Formula; Space group; Theory; Remark; Result; measured
TiCoSn; F-43m; r2SCAN+rVV10; -; lattice parameter a 5.912 angstrom; a = 5.997 Å (C1_b half-Heusler, 298 K)
huntite-type yttrium aluminum borate; -; BEEF-vdW; -; "lattice parameter a 9.363 angstrom; c-axis lattice parameter 7.330 angstrom"; a = 9.295, c = 7.243 Å (diffraction)
palladium silicide; P-62m; r2SCAN+D4; -; "lattice parameter a 6.450 angstrom; c-axis lattice parameter 3.492 angstrom"; a = 6.48, c = 3.42 Å (C22)
CdCl2-type manganese chloride; -; revPBE+D3; D3 may have made this false; "lattice parameter a 3.632 angstrom; c-axis lattice parameter 17.217 angstrom"; a = 3.711 Å (hexagonal)
hcp osmium; -; MS2; -; "lattice parameter a 2.722 angstrom; c-axis lattice parameter 4.299 angstrom"; a = 2.73, c = 4.32 Å (hexagonal)
B2 IrY; Pm-3m; HSE; -; lattice parameter a 3.409 angstrom; a = 3.4 Å
titanium oxybromide; Pmmn; r2SCAN+rVV10; -; "lattice parameter a 3.485 angstrom; lattice constant b 3.765 angstrom; c-axis lattice parameter 8.505 angstrom"; a = 3.487, b = 3.787, c = 8.529 Å (diffraction, on the paper's own axes)
antiperovskite Ni3MgC; -; optB88-vdW; -; lattice parameter a 3.816 angstrom; a = 3.812 Å (cubic anti-perovskite)
orthorhombic calcium chloride; Pnnm; optB88-vdW; -; "lattice parameter a 6.167 angstrom; lattice constant b 6.478 angstrom; c-axis lattice parameter 4.126 angstrom"; a = 6.261, b = 6.429, c = 4.167 Å (298 K, X-ray powder diffraction, on the paper's own axes)
mercury indium selenide; I-4; r2SCANh; -; "lattice parameter a 5.933 angstrom; c-axis lattice parameter 11.641 angstrom"; a = 5.752 Å (tetragonal)
GaSm4SbS9; Aea2; vdW-DF3-opt2; -; "lattice parameter a 13.640 angstrom; lattice constant b 13.948 angstrom; c-axis lattice parameter 14.169 angstrom"; a = 13.64, b = 13.983, c = 14.166 Å (293 K, diffraction, on the paper's own axes)
barium zinc fluoride; Cmc21; r2SCANh; -; "lattice parameter a 4.201 angstrom; lattice constant b 14.481 angstrom; c-axis lattice parameter 5.815 angstrom"; a = 4.197, b = 14.546, c = 5.839 Å (295 K, diffraction, on the paper's own axes)
AlNb4C3 MAX phase; -; vdW-DF2; -; "lattice parameter a 3.210 angstrom; c-axis lattice parameter 24.594 angstrom"; a = 3.13, c = 24.121 Å (powder, X-ray diffraction)
hexagonal WC; P-6m2; rVV10; -; "lattice parameter a 2.943 angstrom; c-axis lattice parameter 2.868 angstrom"; a = 2.906, c = 2.838 Å (hexagonal, X-ray diffraction)
zinc-blende gallium antimonide; -; vdW-DF-cx; -; lattice parameter a 6.131 angstrom; a = 6.095 Å (298 K)
CsSbSe2; P21/c; vdW-DF3-opt2; -; "lattice parameter a 7.542 angstrom; lattice constant b 10.132 angstrom; c-axis lattice parameter 7.492 angstrom; lattice parameter β 102.56 deg"; -
demicheleite-(Cl) (bismuth sulfide chloride); -; revPBE+D3; -; "lattice parameter a 7.756 angstrom; lattice constant b 3.986 angstrom; c-axis lattice parameter 9.549 angstrom"; a = 7.751, b = 3.995, c = 9.992 Å (diffraction, on the paper's own axes)
uranium trisilicide; Pm-3m; PBE0; -; lattice parameter a 4.016 angstrom; a = 4.04 Å (AuCu3 type, given as U-U distance)
half-Heusler CoHfSb; F-43m; vdW-DF2; -; lattice parameter a 6.213 angstrom; a = 6.038 Å
1T-PtS2; P-3m1; rev-vdW-DF2; -; "lattice parameter a 3.587 angstrom; c-axis lattice parameter 4.915 angstrom"; a = 3.544, c = 5.029 Å (CdI2 type)
A15 niobium-germanium; -; B3LYP; -; lattice parameter a 5.188 angstrom; a = 5.174 Å (A15, neutron irradiated to 3.4e19 n/cm2, disordered, X-ray diffraction)
Ta4AlC3; P63/mmc; DFT-LDA; -; "lattice parameter a 3.058 angstrom; c-axis lattice parameter 24.315 angstrom"; a = 3.112, c = 24.111 Å (293 K, diffraction)
NdPt2; Fd-3m; vdW-DF3-opt2; -; lattice parameter a 7.748 angstrom; a = 7.694 Å (C15 Cu2Mg type)
B2 ScRu; Pm-3m; DFT-LDA; -; lattice parameter a 3.134 angstrom; a = 3.203 Å (experimental lattice constant quoted from earlier work)
CuAl2-type diiron boride; -; MS2; -; "lattice parameter a 5.026 angstrom; c-axis lattice parameter 4.256 angstrom"; a = 5.109, c = 4.248 Å (CuAl2 type)
ThRh3; Pm-3m; rev-vdW-DF2; -; lattice parameter a 4.106 angstrom; a = 4.146 Å (diffraction)
HgSO4; Pmn21; vdW-DF-cx; -; "lattice parameter a 6.600 angstrom; lattice constant b 4.805 angstrom; c-axis lattice parameter 4.866 angstrom"; a = 6.581, b = 4.785, c = 4.821 Å (diffraction, on the paper's own axes)
cubic perovskite barium iridate; -; PBE+D3; -; lattice parameter a 4.033 angstrom; a = 4.101 Å (diffraction)
copper niobium oxide (CuNb3O8); P21/c; B3LYP; -; "lattice parameter a 7.671 angstrom; lattice constant b 5.092 angstrom; c-axis lattice parameter 15.635 angstrom; lattice parameter β 106.63 deg"; a = 7.536 Å (powder X-ray diffraction, on the paper's own axes)
kesterite CZGSe; -; vdW-DF3-opt2; -; "lattice parameter a 5.627 angstrom; c-axis lattice parameter 11.158 angstrom"; a = 5.607, c = 11.04 Å (powder XRD)
Heusler AlZrPd2; -; optB86b-vdW; -; lattice parameter a 6.421 angstrom; a = 6.394 Å (polycrystal, powder X-ray diffraction)
cesium silver vanadium sulfide (Cs2AgVS4); Fddd; revPBE; -; "lattice parameter a 5.953 angstrom; lattice constant b 14.802 angstrom; c-axis lattice parameter 25.759 angstrom"; a = 5.846, b = 13.943, c = 24.241 Å (diffraction, on the paper's own axes)